Computed values

## trigonal EuCdZnP₂ [P3m1], (11-20)-plane biaxial strain: +3%, cell clamped out of plane
PW91 results
remark: doubtful
near-Fermi-level density of states (DOS, window half-width ≈ 0.2 eV): 0.281 states/eV per atom
spin polarization P close to the Fermi level: 85.34 %

## CaAgZn [C2/m]
WC results
near-Fermi-level density of states (DOS, window half-width ≈ 0.2 eV): 0.552 states/eV per atom

## tetragonal Ba₂BiNbO₆ [P4/mmm]
PBE results
near-Fermi-level density of states (DOS, window half-width ≈ 0.2 eV): 0.121 states/eV per atom

## orthorhombic CaZn₂ [Imma], at 2 GPa
PBEsol results
near-Fermi-level density of states (DOS, window half-width ≈ 0.2 eV): 0.510 states/eV per atom
melting temperature Tm: 1086 K
observed: CaZn2 (Imma) at ambient pressure: melting point = 977 K

## ZnGeSe₃, ultrathin sheet
PBE results
near-Fermi-level density of states (DOS, window half-width ≈ 0.2 eV): 0.318 states/eV per atom

## tetragonal LuBiTi₂O₆ [P4/mmm]
r²SCAN results
near-Fermi-level density of states (DOS, window half-width ≈ 0.2 eV): 0.597 states/eV per atom

## trigonal Ga₂AlNSb₂ [P3m1]
PBE results
near-Fermi-level density of states (DOS, window half-width ≈ 0.2 eV): 0.253 states/eV per atom

## rhombohedral Ti₃Nb₂N₅ [R-3m], (10-10)-plane biaxial strain: -3.6%, cell clamped out of plane
PBE results
near-Fermi-level density of states (DOS, window half-width ≈ 0.2 eV): 0.376 states/eV per atom
energy relative to the unstrained structure: 62.68 meV atom⁻¹
direction-averaged in-plane stress σip (positive for tension): -29.89 GPa

## rhombohedral La₂SbBi [R-3m]
PBEsol results
near-Fermi-level density of states (DOS, window half-width ≈ 0.2 eV): 0.161 states/eV per atom
average electron speed at the Fermi level: 5.115 10⁵ m/s

## AlB2-type MgB₂ [P6/mmm], at 3 GPa
PBE results
near-Fermi-level density of states (DOS, window half-width ≈ 0.2 eV): 0.232 states/eV per atom
average electron speed at the Fermi level: 8.394 10⁵ m/s
ħω_p (directional average): 7.125 eV
ab-plane unscreened plasma frequency: 7.226 eV
ħω_p,c: 6.918 eV
direction-averaged resistivity scaling figure of merit (ρ0λ): 8.918 10⁻¹⁶ Ω m²
observed: MgB2 (P6/mmm): plasma energy = 6.3 eV (roughly, along c, from the spectral weight below 1.7 eV, at room temperature, by ellipsometry and reflectivity, on a single crystal); MgB2 (P6/mmm) at ambient pressure: plasma energy = 6.3 eV (in the basal plane, 295 K, ellipsometry and reflectivity)

## ZrW2TiSi4 [Pmm2], +1% biaxial strain in the (100) plane
PBEsol results
near-Fermi-level density of states (DOS, window half-width ≈ 0.2 eV): 0.422 states/eV per atom

## hexagonal ZrMoN₂ [P-6m2], biaxially strained by +1.5% in the (0001) plane
PBE results
near-Fermi-level density of states (DOS, window half-width ≈ 0.2 eV): 0.260 states/eV per atom
average electron speed at the Fermi level: 2.280 10⁵ m/s

## MoTe₂, ultrathin sheet
PBE results
remark: doubtful
near-Fermi-level density of states (DOS, window half-width ≈ 0.2 eV): 0.210 states/eV per atom

## LaPt3B [P6/mmm], +0.8% biaxial strain in the (0001) plane
PBE results
near-Fermi-level density of states (DOS, window half-width ≈ 0.2 eV): 0.424 states/eV per atom
energy relative to the unstrained structure: 2.253 meV atom⁻¹
direction-averaged in-plane stress σip (positive for tension): 1.954 GPa

## tetragonal ZrTaCoSi₂ [I-4m2], (001)-plane biaxial strain: -3%, cell clamped out of plane
PBE results
near-Fermi-level density of states (DOS, window half-width ≈ 0.2 eV): 0.703 states/eV per atom
spin polarization P close to the Fermi level: 4.80 %
maximum site-projected spin moment: 1.043 μB
energy relative to the unstrained structure: 34.97 meV atom⁻¹
direction-averaged in-plane stress σip (positive for tension): -12.33 GPa

## orthorhombic Fe₂PdPt₃Ni₂ [Pmmm]
rVV10 results
near-Fermi-level density of states (DOS, window half-width ≈ 0.2 eV): 0.910 states/eV per atom
spin polarization P close to the Fermi level: -57.71 %
maximum site-projected spin moment: 3.050 μB

## orthorhombic BAlNSb [Pmm2], at 12 GPa
PBEsol results
near-Fermi-level density of states (DOS, window half-width ≈ 0.2 eV): 0.212 states/eV per atom
average electron speed at the Fermi level: 7.836 10⁵ m/s

## full-Heusler Ni₂MnSn
PW91 results
near-Fermi-level density of states (DOS, window half-width ≈ 0.2 eV): 0.650 states/eV per atom
average electron speed at the Fermi level: 4.465 10⁵ m/s
spin polarization P close to the Fermi level: -28.71 %
maximum site-projected spin moment: 3.490 μB

## RuSbBr6 [P-31m]
PBE+D3(BJ) results
near-Fermi-level density of states (DOS, window half-width ≈ 0.2 eV): 0.755 states/eV per atom
spin polarization P close to the Fermi level: -76.67 %
maximum site-projected spin moment: 0.621 μB

## hexagonal close-packed Lu
PBE+SOC results
near-Fermi-level density of states (DOS, window half-width ≈ 0.2 eV): 1.729 states/eV per atom
average electron speed at the Fermi level: 2.823 10⁵ m/s

## tetragonal KMnP [P4/nmm], biaxially strained by -1.5% in the (001) plane
PBE results
remark: not the ground state
near-Fermi-level density of states (DOS, window half-width ≈ 0.2 eV): 0.703 states/eV per atom
spin polarization P close to the Fermi level: -39.81 %
maximum site-projected spin moment: 1.736 μB
energy relative to the unstrained structure: 3.231 meV atom⁻¹
direction-averaged in-plane stress σip (positive for tension): -1.268 GPa
observed: unstrained KMnP (P4/nmm): ordered moment = 3.96 μB (powder, for Mn, 12 K, neutron diffraction)

## tetragonal TeSe₃ [P4/mmm], uniaxial strain ε = +1.6% along [001]
PBEsol results
near-Fermi-level density of states (DOS, window half-width ≈ 0.2 eV): 0.514 states/eV per atom
σ_uniaxial (tensile > 0): 1.578 GPa

## tetragonal Fe₃Co₂Pd [P4/mmm]
PBE results
near-Fermi-level density of states (DOS, window half-width ≈ 0.2 eV): 0.666 states/eV per atom
spin polarization P close to the Fermi level: -56.42 %
maximum site-projected spin moment: 2.840 μB

## In2AlNAs2 [P3m1]
LDA (VWN) results
near-Fermi-level density of states (DOS, window half-width ≈ 0.2 eV): 0.127 states/eV per atom